Ga5PAs4 (I-4), -1.5% biaxial strain in the (001) plane by PBE0 => calculated smallest direct gap 2.021 eV; vs experiment: unstrained Ga5PAs4 (alloy, F-43m): band gap = 1.62 eV (300 K)
rhombohedral BaTiO3 (R3m, rhombohedral), under uniaxial strain of +1.6% in the [0001] direction, other dimensions fixed by GGA-PBEsol => calculated smallest direct gap 2.821 eV; vs experiment: unstrained BaTiO3 (tetragonal, P4mm): smallest direct gap = 3.13 eV (single crystal, 298 K, from k^2 extrapolation, optical absorption edge)
AgTaO3 (Pm-3m, cubic), fixed KTaO3 cell by GGA-PBE => calculated smallest direct gap 2.188 eV
ordered AgCl0.5Br0.5 (R-3m, rhombohedral) by PBE0@PBE => calculated smallest direct gap 2.839 eV
ordered Al0.25Ga0.75N (Pmm2, orthorhombic) by HSE06@PBE => calculated smallest direct gap 2.955 eV; vs experiment: Al0.25Ga0.75N (alloy, P63mc): band gap = 3.95 eV (film, 106 nm, 300 K, spectroscopic ellipsometry)
InN (F-43m, cubic) by HSE => calculated smallest direct gap 0.388 eV; vs experiment: band gap = 0.61 eV (zincblende, direct)
ordered Hf0.5Zr0.5S2 (P-3m1, trigonal) by LDA => calculated smallest direct gap 1.311 eV
Al3GaSe6 (R3) by PBE0@PBE => calculated smallest direct gap 2.286 eV